Simulation summary

KMn3CuP3 in Pmm2 / DFT (r2SCAN) (remark: the magnetic order is undecided) / largest atomic magnetic moment: 3.70 μB / μ_0M_s: 0.31 T / absolute DOS spin polarization at E_F: 77 % / magnetic energy difference ΔE = E_other − E_FM (lowest-energy other order): -211 meV per magnetic atom
NiMn(OH)₆ in P1 / r²SCAN+U+rVV10 / largest atomic magnetic moment: 2.63 μB / μ_0M_s: 0.00 T / magnetic energy difference ΔE = E_other − E_FM (lowest-energy other order): -9 meV per magnetic atom
NiMn₂P₃O₉F₃ in P6₃mc / r²SCAN+rVV10 / largest atomic magnetic moment: 4.26 μB / μ_0M_s: 0.00 T / magnetic energy difference ΔE = E_other − E_FM (lowest-energy other order): -14 meV per magnetic atom
TiVO4 in Imm2 / r²SCAN+rVV10 / largest atomic magnetic moment: 0.81 μB / μ_0M_s: 0.18 T / absolute DOS spin polarization at E_F: 100 % / magnetic energy difference ΔE = E_other − E_FM (lowest-energy other order): 5 meV per magnetic atom
Cr₂V₇O₁₀ in P-1 / r²SCAN+U / largest atomic magnetic moment: 2.40 μB / μ_0M_s: 0.00 T / magnetic energy difference ΔE = E_other − E_FM (lowest-energy other order): -239.7 meV per magnetic atom
MnReCl₆ in C2 / r²SCAN+U / largest atomic magnetic moment: 4.48 μB / μ_0M_s: 0.00 T / magnetic energy difference ΔE = E_other − E_FM (lowest-energy other order): -11 meV per magnetic atom
Ni3Fe3O8 in R-3m / r²SCAN+U / largest atomic magnetic moment: 3.93 μB / μ_0M_s: 0.00 T / absolute DOS spin polarization at E_F: 100 % / magnetic energy difference ΔE = E_other − E_FM (lowest-energy other order): -164 meV per magnetic atom
YCrTeO₆ in P-31c / r²SCAN+U / largest atomic magnetic moment: 2.42 μB / μ_0M_s: 0.00 T / magnetic energy difference ΔE = E_other − E_FM (lowest-energy other order): -5 meV per magnetic atom
CrOF in Pnma / r²SCAN+U / largest atomic magnetic moment: 2.31 μB / μ_0M_s: 0.00 T / magnetic energy difference ΔE = E_other − E_FM (lowest-energy other order): -13 meV per magnetic atom
PtAuF₆ in Cmcm / DFT (r2SCAN) / largest atomic magnetic moment: 0.52 μB / μ_0M_s: 0.00 T / magnetic energy difference ΔE = E_other − E_FM (lowest-energy other order): -28 meV per magnetic atom
CoV₂O₆ in P2₁/c / DFT (r2SCAN) / largest atomic magnetic moment: 2.42 μB / μ_0M_s: 0.00 T / magnetic energy difference ΔE = E_other − E_FM (lowest-energy other order): -1 meV per magnetic atom; vs experimental value: CoV2O6 (C2/m): ordered moment 4.77 μB (for Co, including a large orbital part, at 4 K, by neutron diffraction, on a powder); CoV2O6 (P-1): saturation moment per atom 0.3556 μB (single crystal, in a saturating field, magnetisation)
KMn₄AsTe₃ in I4mm / r²SCAN+rVV10 / largest atomic magnetic moment: 4.13 μB / μ_0M_s: 0.00 T / magnetic energy difference ΔE = E_other − E_FM (lowest-energy other order): -333 meV per magnetic atom